{"formula": "RhNiZn2", "sg": "I4/mmm, No. 139", "xc": "optB88-vdW", "calculated bandgap energy [eV]": 0.0}
{"formula": "CdI2-type silicon disulfide", "case": "+3% biaxial strain in (0001), no Poisson relaxation", "xc": "MACE-MPA-0+D3(BJ) (machine-learned potential)", "remark": "without LO-TO splitting", "ω_max(Γ) [cm⁻¹]": 463, "expt.": "unstrained SiS2 (bulk chain structure of edge-sharing tetrahedra, Ibam): highest zone-centre phonon 630 cm⁻¹ (Raman)"}
{"formula": "In3AlN4", "sg": "R3m, No. 160", "xc": "PET-OMAD-S (machine-learned potential)", "volume [Å^3/atom]": 14}
{"formula": "LiC2O2", "sg": "C2/m, No. 12", "xc": "GGA-PBEsol", "lowest zone-center optical phonon frequency (negative if imaginary) [cm⁻¹]": 86.52}
{"formula": "Hf2TiAlC4", "sg": "Pmmm, No. 47", "xc": "GGA-PBEsol", "heat of formation [eV atom⁻¹]": -0.5}
{"formula": "In4N3P", "sg": "Cm, No. 8", "xc": "PET-MAD-S 1.6 (machine-learned potential)", "volume [Å^3/atom]": 18}
{"formula": "BaSc2Te4", "sg": "Cccm, No. 66", "xc": "HSE", "volume [Å^3/atom]": 39}
{"formula": "Hf2VIrO8", "sg": "Cmm2, No. 35", "xc": "HLE17", "calculated minimum direct band gap [eV]": 0.270}
{"formula": "AuInPd2", "sg": "P4/mmm", "xc": "rSCAN", "remark": "doubtful", "average vF [10⁵ m/s]": 8.445}
{"formula": "HfNbIr4Zn2", "sg": "P4/mmm, No. 123", "xc": "GGA-PBEsol", "volume [Å^3/atom]": 15}
{"formula": "ruthenium disulfide (RuS2)", "sg": "Pnnm, No. 58", "xc": "GLLB-SC", "calculated bandgap energy [eV]": 1.9, "expt.": "RuS2 (pyrite, Pa-3): band gap 1.25 eV (n-type)"}
{"formula": "hexagonal tantalum disilicide", "xc": "r²SCAN", "calculated bandgap energy [eV]": 0.0, "expt.": "band gap 0 eV (a metal, no gap)"}
{"formula": "HfZrTa2V4Ge4", "sg": "I4mm, No. 107", "xc": "r²SCAN", "lowest zone-center optical phonon frequency (negative if imaginary) [cm⁻¹]": 83.16}
{"formula": "RbSbTe2", "sg": "R3m, No. 160", "case": "in the unit cell of KSbTe2", "xc": "HSE", "calculated minimum direct band gap [eV]": 1.658}
{"formula": "Hf2MnPd", "sg": "Fm-3m, No. 225", "xc": "r²SCAN", "remark": "without LO-TO splitting", "ω_max(Γ) [cm⁻¹]": 185}
{"formula": "BaSrSeSO8", "sg": "P3m1", "case": "+0.5% biaxial strain in the (10-10) plane", "xc": "r²SCAN", "lowest zone-center optical phonon frequency (negative if imaginary) [cm⁻¹]": -64.22, "mean clamped-ion dielectric constant": 2.431, "zero-frequency electronic refractive index (directional average)": 1.559}
{"formula": "Ta2V3Mn", "sg": "R-3m, No. 166", "xc": "HISS", "mean density of states in a window of roughly ±0.2 eV centred on EF [states/eV per atom]": 0.253}
{"formula": "HfNb2Si6", "sg": "C222, No. 21", "xc": "GGA-PBEsol", "Debye temperature ΘD from the average sound velocity [K]": 608.6}
{"formula": "NaAgF2", "sg": "P21/m, No. 11", "case": "+1% strain applied along the [100] axis", "xc": "GGA-PBEsol", "lowest zone-center optical phonon frequency (negative if imaginary) [cm⁻¹]": 58.44}
{"formula": "Na2PbGeTe4", "sg": "I-42m, No. 121", "xc": "GGA-PBEsol", "heat of formation [eV atom⁻¹]": -0.4}
{"formula": "In3GaAl3P7", "sg": "R3m, No. 160", "xc": "PET-MAD-S 1.6 (machine-learned potential)", "B0 [GPa]": 73}
{"formula": "RbSc2Cl7", "sg": "Cmmm, No. 65", "case": "-3% (001) biaxial strain", "xc": "GGA-PBEsol", "lowest zone-center optical phonon frequency (negative if imaginary) [cm⁻¹]": -28.11, "mean clamped-ion dielectric constant": 3.893, "zero-frequency electronic refractive index (directional average)": 1.973}
{"formula": "Cd2SbAsBr2", "sg": "Pm, No. 6", "xc": "optB88-vdW", "volume [Å^3/atom]": 31}
{"formula": "B4P3Sb", "sg": "P3m1", "xc": "r²SCAN", "volume [Å^3/atom]": 13}
{"formula": "aluminum vanadate (AlVO4)", "sg": "Cmcm, No. 63", "xc": "r²SCAN", "total (electronic + ionic) dielectric constant": 9}
{"formula": "CsCdSb", "sg": "P63/mmc", "xc": "GGA-PBEsol", "B0 [GPa]": 23}
{"formula": "Zr2MoRh", "sg": "Fm-3m, No. 225", "xc": "PET-OMAD-S (machine-learned potential)", "heat of formation [eV atom⁻¹]": -0.4}
{"formula": "Ni5GeSi", "sg": "P4/mmm, No. 123", "xc": "PET-OMat-S (machine-learned potential)", "lowest zone-center optical phonon frequency (negative if imaginary) [cm⁻¹]": 134.7}
{"formula": "sodium gallate (NaGaO2)", "sg": "R-3m, No. 166", "case": "+1% (0001) biaxial strain", "xc": "r²SCAN", "total (electronic + ionic) dielectric constant": 11}
{"formula": "Rh3Pd3Zn3In2Ga", "sg": "Cmm2, No. 35", "xc": "GGA-PBEsol", "B0 [GPa]": 173}
{"formula": "Rh2SnPb3", "sg": "Pn-3m, No. 224", "xc": "r²SCAN-L", "calculated bandgap energy [eV]": 0.0}
{"formula": "Cs2SrSn2Se3S", "sg": "Cm", "xc": "r²SCAN", "me* [m_0]": 0.40}